[GW (G0W0 from PBE)] Al3PAsSb in P3m1, at 2 GPa: calculated band gap E_g = 1.03 eV
[HSE06@PBE] rhombohedral Hf2 Mg1 O6 Zn1 in R3: calculated band gap E_g = 6.56 eV
[LDA] trigonal Te2 Zr1 in P-3m1, +1.5% biaxial strain in the (0001) plane, other dimensions held: calculated band gap E_g = 0.00 eV
[r²SCAN+SOC] rocksalt GeTe (remark: doubtful: the gap is so narrow that the bands may be crossed or inverted): calculated band gap E_g = 0.07 eV [experiment: GeTe (R3m): optical gap 0.5 eV]
[HSE06@PBE] wurtzite CdTe in P63mc: calculated band gap E_g = 1.49 eV [experiment: CdTe (P63mc): band gap 1.47 eV (film, UV-Vis absorption)]
[GW (G0W0 from PBEsol)] rhombohedral H2 Hf1 O6 W1 in R-3: calculated band gap E_g = 3.19 eV
[HSE06] CuScCr2Se6 in R3: calculated band gap E_g = 0.00 eV
[optB88-vdW] In2AlNP2 in P3m1, at 4.5 GPa: calculated band gap E_g = 0.00 eV
[LDA] orthorhombic perovskite BaZrS3: calculated band gap E_g = 0.93 eV [experiment: band gap 1.96 eV (orthorhombic perovskite, single crystal, 80 K, photoluminescence)]
[HSE06@PBE] tetragonal Ga2 P1 Sb1 in P-4m2, P-4m2 order with 50% unlike pairs: calculated band gap E_g = 0.80 eV
[MS2] sylvite (KCl), -1.2% biaxial strain in the (001) plane: calculated band gap E_g = 5.74 eV [experiment: unstrained KCl (Fm-3m): band gap 8.1 eV (threshold of recombination-luminescence excitation)]
[GW (G0W0 from PBE)] BiTaO4 in Cmmm, started as Cmmm: calculated band gap E_g = 2.76 eV [experiment: BiTaO4 (P-1): band gap 3.06 eV (powder, UV-vis diffuse reflectance)]